DFT results

Crystal & Space group & Case & experiment & Theory & Remark & Result \\
\hline
monoclinic GaBeCuSe₃ & Cm & - & - & DFT-r2SCAN & - & bulk modulus 72 GPa \\
MgSb2O4 & P42/mbc & temperature: 300, grain: 20, mass of: Sb, mass: 300.0 & - & Boltzmann equation in r²SCAN, with Sb's mass set to 300 & - & mean phonon thermal conductivity κph for 20 nm grains at 300 K from the Boltzmann transport equation with r2SCAN force constants and an altered mass for one atomic species 1.91 W m-1 K-1 \\
hexagonal AlTaTi₂C₂ & P6₃/mmc & - & - & DFT-r2SCAN & - & net magnetic moment μ 0.00 μB/atom \\
monoclinic HfCu₂Te₃ & C2/m & - & - & DFT-HSE06 & - & theoretical lowest direct bandgap 0.79 eV; theoretical Eg (with SOC) 0.40 eV \\
Sc2GeTe4 & R-3m & temperature: 300 & - & r²SCAN+rVV10 & - & lattice thermal conductivity along the c axis at 300 K (BTE, r2SCAN) 0.75 W m-1 K-1 \\
β-InSe & - & scheme: MBD-FI, parts: layers & - & HSE06+MBD-FI & - & exfoliation energy E_exf from HSE06 with the MBD-FI dispersion correction 11.4 meV/Å^2 \\
GeSiSe3 & C2/m & - & - & r²SCAN+rVV10 & - & bulk modulus 25 GPa \\
monoclinic Zr₃Ca₂O₈ & C2/m & - & - & DFT-r2SCAN & - & density 4.30 g/cm³; E_hull (compound itself excluded from the hull) 59 meV per atom; atomization energy per atom 6.95 eV atom⁻¹ \\
monoclinic Sc₅Se₆ & C2/m & - & - & DFT-r2SCAN & - & density 4.84 g/cm³; E_hull (compound itself excluded from the hull) -23 meV per atom; atomization energy per atom 5.15 eV atom⁻¹; density of states at the Fermi level 0.48 per eV per atom \\
orthorhombic InY & Cmcm & - & - & DFT-r2SCAN & - & ΔEf -0.62 eV atom⁻¹ \\
B2 AlRu & - & - & - & DFT-r2SCAN & - & current spin polarization P (majority minus minority) 0.00 %; ħω_p (minimum over directions) 8.03 eV; largest principal plasma frequency 8.03 eV; resistivity scaling figure of merit ρ0 × λ 5.6 10⁻¹⁶ Ω m²; ρλ along the best axis 5.6 10⁻¹⁶ Ω m²; ρλ along the worst axis 5.6 10⁻¹⁶ Ω m² \\
MAX-phase GaNb₂C & - & - & - & DFT-r2SCAN & - & r2SCAN resistivity of a square wire of width 8 nm at 300 K, including any spin-orbit correction 28.9 uOhm cm; r2SCAN Drude scattering time τ of electrons at 300 K, including any SOC correction 9.9 fs; phonon-limited resistivity at 77 K from the Ziman formula (r2SCAN, including any spin-orbit correction) 2.92 uOhm cm; Drude plasma frequency from r2SCAN, SOC-corrected where applicable 4.58 eV; temperature coefficient of the phonon-limited resistivity at 300 K (r2SCAN, with any spin-orbit correction) 0.400 % per K; ratio of the largest to the smallest principal resistivity 2.75 \\
Hf3C2O & C2/m & (131) surface & - & r²SCAN+rVV10 & - & surface energy per unit area 2.11 J m⁻² \\
Ta9O21(PO4) & I-4 & - & - & r²SCAN with independent particles and HSE06's gap, where absorption reaches 1 per μm & by direct transitions alone, 0.44 eV above the indirect gap & threshold energy hν for an absorption coefficient of 1 per micron 4.79 eV \\
K3SbS4 & Cmc21 & - & - & DFT-HSE06 & - & theoretical lowest direct bandgap 3.40 eV \\
trigonal Er₃AsS₂ & P3̄m1 & - & - & DFT-r2SCAN & - & volume 21.3 A^3/atom \\
HfSnS3 & Pnma & (001) surface & - & r²SCAN+rVV10 & - & surface energy per unit area 0.23 J m⁻² \\
orthorhombic MgSeO₃ & Pnma & - & MgSeO3 (amorphous): formation enthalpy = -892.22 kJ/mol (298 K) & HSE06+D3 & - & ΔEf -1.71 eV atom⁻¹ \\
monoclinic HgAg₂GeS₄ & Pc & - & - & DFT-HSE06 & - & theoretical lowest direct bandgap 1.54 eV; theoretical Eg (with SOC) 1.53 eV \\
cubic RaB₆ & Pm3̄m & - & - & DFT-r2SCAN & - & net magnetic moment μ 0.00 μB/atom \\
Mn2Pd7Sn3 & I4/mmm & - & - & DFT-r2SCAN & - & net magnetic moment μ 0.76 μB/atom \\
YMoN3 & C2/c & - & - & DFT-HSE06 & - & theoretical bandgap 3.01 eV \\
CaFe2O4-type Ga₂CaO₄ & - & gap: HSE06, wavelength: 589, thickness: 500 & - & DFT-r2SCAN & - & theoretical Kane parameter Ep for the transition across the lowest direct bandgap 2.64 eV \\
monoclinic Hg₃Tl₂Te₄ & C2/c & - & volume = 31.42 Å³/atom (293 K, diffraction) & r²SCAN+rVV10 & - & volume 32.2 A^3/atom \\
tetragonal Au₄LaBa₃ & P4/mmm & (111) surface plane & - & DFT-r2SCAN & - & surface energy per unit area 0.59 J m⁻² \\
orthorhombic BeZnO₂ & Pna2₁ & - & - & r²SCANh, of the electrons alone, at long wavelengths & - & linear birefringence 0.029; index of refraction 1.843 \\
orthorhombic In₄Hg₂Rb & Cmmm & (010) surface plane & - & r²SCAN+rVV10 & - & electron work function 2.24 eV \\
MgScO(BO3) & Pnma & - & - & DFT-HSE06 & - & theoretical lowest direct bandgap 6.42 eV \\
YInO3 & P63cm & - & - & Slack's formula on r²SCAN's elastic constants & - & lattice thermal conductivity at 300 K from the Slack model 3.28 W m-1 K-1 \\
Er2Mg2Ru & I4/mmm & - & - & DFT-r2SCAN & - & lowest principal value of ρe-ph at 300 K from r2SCAN with any correction for spin-orbit interaction 9.14 uOhm cm \\
hexagonal Sr₃AsP₂ & P6̄2m & - & - & DFT-HSE06 & - & theoretical lowest direct bandgap 1.77 eV; density 3.78 g/cm³; E_hull (compound itself excluded from the hull) 10 meV per atom \\
cubic InHg₇ & Fm3̄m & - & - & DFT-r2SCAN & - & ΔEf 0.00 eV atom⁻¹ \\